Calculations on trigonal copper monoiodide (CuI) in P3m1 with PET-OMAD-S+D3(BJ) (machine-learned potential) yield a volume of 23.5 Å³/atom. Experimentally, CuI (F-43m) has a volume of 29.08 Å³/atom (diffraction).
Calculations on a two-dimensional structure of monoclinic Sb6SSe4Te4 in Cm (1 ML) with r²SCAN+D3(BJ) yield an energy of formation of -0.16 eV/atom.
With DFT-r2SCAN, we obtain for the neutral point defect Va_S (next to 5 Bi and 1 Sb) in a sheet of Bi3SbS3Te3 (supercell size: 20 atoms) (remark: doubtful) an electron affinity of 4.48 eV.
With PBE+D4+U, we obtain for the (010) surface of orthorhombic ordered Mg0.8Zn0.2O in Immm (8.4 Å thick film) an electron affinity of 2.07 eV.
With PET-OMAD-S (machine-learned potential), we obtain for monoclinic SiGe2P4 in P2_1/m (remark: doubtful: the cell and its end members may not have kept one structure) an energy of mixing from Si3P4 and Ge3P4 in the P63/m structure of 3.774 meV/atom.
With DFT-r2SCAN, we obtain for a (001) film of HfC (about 12 Å thick, with Zr for the outermost Hf) a density of states within about 0.2 eV of the Fermi level of 0.132 states/eV per atom.
Calculations on the (010) surface of titanium(IV) oxide-II in Pbcn (11.0 Å thick film) with DFT-HSE06 yield an ionization energy of 8.13 eV. When TiO2 (phase not stated) is measured, the ionisation energy is 7.3 eV.
Calculations on a neutral Te vacancy (3-fold site) in rhombohedral Sb2Te3 in R-3m (under +2% of biaxial strain in the (0001) plane, 35-atom cell) with PBE+D3(BJ) yield a mean outward shift of the defect site's first shell of neighbours of -0.094 Å and a largest shift of a host atom of 0.115 Å.
With vdW-DF-cx, we obtain for a (11-20) slab of AlCu (film thickness ~8 Å) a density of states within about 0.2 eV of the Fermi level of 0.366 states/eV per atom.
With DFT-PBEsol, we obtain for the (100) surface of orthorhombic titanium orthosilicate (TiSiO4) in Cmmm (12.6 Å thick film) (remark: doubtful: it includes the strain energy of another functional's geometry) a surface energy of 0.95 J/m2.
Calculations on In substituting for Si in GeSiO4 in I-4 (1 in 5) with rSCAN yield a net spin moment of the cell of 1 μB and a largest spin moment on one atom of 0.172 μB.
With mBJ, we obtain for Fe substituting for Al in ScAlN2 in Cm (under +1.5% of biaxial strain in the (10-10) plane ({211} on the underlying cubic axes), 1 in 9) a net spin moment of the cell of 5 μB and a largest spin moment on one atom of 3.842 μB.
With HSE06@PBE, we obtain for the (110) surface of CdZnTe2 in I-42d (8.9 Å film) a computed band gap of 2.38 eV.
With DFT-PBE, we obtain for the (11-20) surface of rhombohedral SnSi4C3Ge2 in R3m (7.0 Å thick film) a surface energy of 0.78 J/m2.
Calculations on orthorhombic ordered V2CoNiSi0.5Ge1.5 in Fmm2 with BLYP yield a net moment of 0.16 μB/atom.
Calculations on the point defect Sn_Al in cubic ordered AlAs0.75P0.25 in P-43m (1-in-16 replacement) with DFT-PBE (remark: doubtful: the moment doesn't fit the electron count, so bands are partly filled on this k-mesh) yield a net spin moment of the cell of 0.778 μB and a largest spin moment on one atom of 0.089 μB.
With DFT-PBE, we obtain for tetragonal Co2Pd2N in P4/mmm a density of states within about 0.4 eV of the Fermi level of 1.219 states/eV per atom, a spin polarisation near the Fermi level of -54.12 % and a largest spin moment on one atom of 1.612 μB.
With DFT-PBE, we obtain for monoclinic ordered In0.2Al0.8P0.6As0.4 in Cm an energy of formation of -0.50 eV/atom.
With r²SCAN+D3(BJ), we obtain for triclinic Hf4TiSnS12 in P-1 a volume of 21.9 Å³/atom.
Calculations on the neutral point defect Li_Nb in rhombohedral Li2NbBiO6 in R3 (40-site supercell, all Δμ = 0 relative to the elemental phases) with SevenNet-0 (machine-learned potential) yield a defect formation energy of 9.90 eV.
Calculations on triclinic ordered Na0.5Li0.5CuO2 in P-1 with DFT-PBE yield an energy of formation of -1.01 eV/atom.
With HSE06+D3(BJ), we obtain for a neutral H interstitial in CaGa2P2 in P63/mmc (30-atom cell) (remark: doubtful) a net spin moment of the cell of 1 μB.
Calculations on a two-dimensional structure of orthorhombic boron nitride (BN) in Fmm2 (2-layer-thick film) with TPSS yield an ionization energy of 5.71 eV.
With LAK, we obtain for the neutral point defect Va_Ce in cubic ceric oxide (supercell size: 24 atoms) a net spin moment of the cell of 4 μB and a largest spin moment on one atom of 0.427 μB.